Calculated properties

Calculations on LaAsSe3 [P21/m] with DFT-PBE yield a mean first-shell distance at the Se site of 2.414 angstrom.
Calculations on InAl5As6 [Pmm2] with DFT-r2SCAN yield a lowest zone-centre optic mode frequency (negative when imaginary) of 55.20 1/cm, an ε∞ (isotropic average) of 8.717 and a direction-averaged n(0) of 2.952.
Calculations on MoCrB4 [P6/mmm] (+0.75% uniaxial strain along [1-100]) with DFT-PBE yield a mean strain normal to the load axis of -0.185 %.
With GFN1-xTB (tight binding), we obtain for GaP (gallium phosphide) [R-3m] an elastic stiffness constant C44 of 33.73 GPa, a ν_VRH of 0.269, an estimated Vickers hardness (empirical correlation) of 4.914 GPa, a polycrystalline P-wave velocity of 5.389 km s⁻¹, a transverse sound velocity vt of the polycrystalline aggregate of 3.028 km s⁻¹ and an elastic Debye temperature θD of 349.9 K. As measured, GaP (F-43m) has a Poisson's ratio of 0.31 (single crystal), a Vickers hardness of 9.4 GPa (50 g load), a longitudinal speed of sound of 6.32 km/s (298 K) and a transverse speed of sound of 3.75 km/s. As measured, GaP (zincblende, F-43m) has a Debye temperature of 450 K.
With DFT-r2SCAN, we obtain for Al2Rh [P4/mmm] (remark: doubtful: it includes the strain energy of another functional's geometry) a ΔEf of -0.75 eV per atom.
With DFT-HSE06, we obtain for ordered Hf0.5Ti0.5O2 [P-4m2] (P = 3 GPa) a theoretical smallest valence-to-conduction band gap at the same k-point of 3.950 eV.
With LAK, we obtain for rock salt titanium nitride a volume per atom of 9.8 A^3/atom. Experiment gives it a volume of 9.51 Å³/atom (diffraction).
Calculations on TiSiO4 (titanium orthosilicate) [Cmmm] with revTPSS (remark: doubtful: it includes the strain energy of another functional's geometry) yield a ΔEf of -2.82 eV per atom.
With PET-OMat-S (machine-learned potential), we obtain for BeCdHgSe3 [P3m1] (remark: without LO-TO splitting) a top zone-centre optical mode of 506 1/cm.
With DFT (LDA), we obtain for MgZrO3 (magnesium zirconate) [I4/mcm] (remark: doubtful) a hole effective mass mh* harmonically averaged over directions of 0.833 m₀.
Calculations on Sr2HfSnO6 [I4/m] (-2% uniaxial strain along [110]) with DFT-PBE yield an electron effective mass of 0.38 m₀.
With GFN1-xTB (tight binding), we obtain for WMo2TiSe8 [P-6m2] a volume per atom of 19.5 A^3/atom.
Calculations on ordered Mg0.5Zn0.5O [P3m1] ((0001) biaxial strain, ε∥ = +3%, ε⊥ = 0) with SevenNet-0 (machine-learned potential) yield a strain energy of 18.87 meV/atom and a mean in-plane normal stress in the tension-positive convention of 7.699 GPa.
With DFT-PBE, we obtain for ZrTi2VC4 [Pmmm] (-1.2% biaxial strain in the (001) plane) a longest Ti–neighbour distance in the first coordination sphere of 2.225 angstrom and a strain along the (001) plane normal of 0.674 %.
With rev-vdW-DF2, we obtain for Hf5Pt3Si8 [Pm] (using the Ti5Pt3Si8 cell parameters) a theoretical energy band gap of 0.00 eV.
With DFT-PBE, we obtain for AuCuSn2 [C2/m] (-2% [001] uniaxial strain) a density of states within about 0.4 eV of the Fermi energy of 0.371 states/eV per atom and an applied uniaxial stress (σ > 0 for tension) of -2.566 GPa.